Simulation summary

formula & symmetry & case & theory & remark & result & measured \\
\hline
Sn2PbSeTe2 & P3m1 & - & PET-OMat-S (machine-learned potential) & - & C44 17.30 GPa; Voigt-Reuss-Hill Poisson ratio ν_VRH 0.297; polycrystalline longitudinal sound velocity 2.654 km/s; v_t (polycrystal) 1.426 km/s; θ_D^el 149.0 K & - \\
HgCd₂S₂Te & P3m1, No. 156 & - & r2SCAN meta-GGA & - & C44 12.38 GPa; Voigt-Reuss-Hill Poisson ratio ν_VRH 0.372; polycrystalline longitudinal sound velocity 3.441 km/s; v_t (polycrystal) 1.555 km/s; θ_D^el 170.6 K & - \\
Sb2Te3 & R-3m & - & PBE+D3(BJ) & - & C44 38.17 GPa; Voigt-Reuss-Hill Poisson ratio ν_VRH 0.239; polycrystalline longitudinal sound velocity 3.375 km/s; v_t (polycrystal) 1.977 km/s; θ_D^el 206.8 K & longitudinal speed of sound 2900 m/s (bulk reference value), transverse speed of sound 1.75 km/s (polycrystal, 300 K, resonant ultrasound), Debye temperature 162 K \\
GaInNAs & R3m, No. 160 & - & PET-OMat-S (machine-learned potential) & - & C44 26.00 GPa & - \\
Ge₃C & P4̄m2, No. 115 & - & GGA-PBEsol & - & C44 84.22 GPa; Voigt-Reuss-Hill Poisson ratio ν_VRH 0.242; H_V (empirical estimate) 9.546 GPa; polycrystalline longitudinal sound velocity 5.724 km/s; v_t (polycrystal) 3.338 km/s; θ_D^el 430.2 K & - \\
wurtzite InAs & P63mc & - & GGA-PBE & doubtful & C44 19.65 GPa; Voigt-Reuss-Hill Poisson ratio ν_VRH 0.297; H_V (empirical estimate) 3.434 GPa; polycrystalline longitudinal sound velocity 3.865 km/s; v_t (polycrystal) 2.076 km/s; θ_D^el 222.5 K & InAs (F-43m): Poisson's ratio 0.3, Knoop hardness 3.8 GPa, longitudinal speed of sound 4.28 km/s, transverse speed of sound 2.35 km/s; InAs (sphalerite, F-43m): Debye temperature 249 K (0 K) \\
CSi₅ & P3m1, No. 156 & - & PET-MAD-S 1.6 (machine-learned potential) & - & C44 60.76 GPa; Voigt-Reuss-Hill Poisson ratio ν_VRH 0.251; H_V (empirical estimate) 9.522 GPa; polycrystalline longitudinal sound velocity 8.653 km/s; v_t (polycrystal) 4.990 km/s; θ_D^el 645.9 K & - \\
NbTiCN & P4/mmm, No. 123 & - & PET-MAD-S 1.6 (machine-learned potential) & - & C44 126.3 GPa; Voigt-Reuss-Hill Poisson ratio ν_VRH 0.234; polycrystalline longitudinal sound velocity 8.444 km/s; v_t (polycrystal) 4.973 km/s; θ_D^el 749.1 K & NbTiCN (alloy, Fm-3m): Poisson's ratio 0.22 (sound velocity) \\
Zn₃AuCo & P3m1, No. 156 & - & MACE-MPA-0 (machine-learned potential) & - & C44 30.08 GPa & - \\
Hg₉Co₂K & P6/mmm, No. 191 & - & PET-OMat-S (machine-learned potential) & - & C44 13.75 GPa & - \\
CuRu & Pm3̄m, No. 221 & using the RuAl cell parameters & GGA-PBEsol & - & C44 153.5 GPa; Voigt-Reuss-Hill Poisson ratio ν_VRH 0.363 & - \\
beryllium & P6₃/mmc, No. 194 & - & PET-OMat-S (machine-learned potential) & - & C44 143.3 GPa; Voigt-Reuss-Hill Poisson ratio ν_VRH 0.109; polycrystalline longitudinal sound velocity 12.31 km/s; v_t (polycrystal) 8.155 km/s; θ_D^el 1337 K & C44 160 GPa (single crystal, extrapolated to 0 K), Poisson's ratio 0.033 (single crystal, Hill average of measured single-crystal constants), longitudinal speed of sound 12720 m/s (hcp, 293 K), transverse speed of sound 8.85 km/s (293 K), Debye temperature 1000 K (hexagonal, mean characteristic temperature) \\